Calculated properties

[PBEsol] Nb2CS MAX phase: ΔE_f = -0.95 eV/atom
[LDA] Sn1 Te1, freestanding sheet: calculated minimum direct band gap = 0.605 eV
[LDA] cubic Al3 Mn1 (space group Pm-3m): electronic density of states near the Fermi level (within about 0.2 eV) = 0.559 states/eV per atom, average Fermi velocity = 4.080 10⁵ m/s, DOS spin polarization near E_F = -39.84 %, largest on-site spin moment = 1.762 μB
[MACE-MPA-0+D3(BJ) (machine-learned potential)] HfPtS4 (space group P2/m), +2% uniaxial strain along [100]: strain energy per atom = 1.266 meV/atom, axial stress under uniaxial loading (tensile positive) = 1.001 GPa
[rev-vdW-DF2] rhombohedral Ga1 Ge1 Sb1 Te4 (space group R3m): ΔE_f = -0.09 eV/atom
[PBE] trigonal Pb3 S1 Te2 (space group P-3m1): compression modulus = 42 GPa
[r²SCAN] cubic F1 Tl1 (space group Pm-3m): V/N = 18.9 A^3/atom [measured: F1 Tl1 (Pma2): volume = 21.63 Å³/atom (diffraction)]
[PET-OMAD-S (machine-learned potential)] hexagonal ordered Ba0.5Sr0.5Au5 (space group P6/mmm): V/N = 21.0 A^3/atom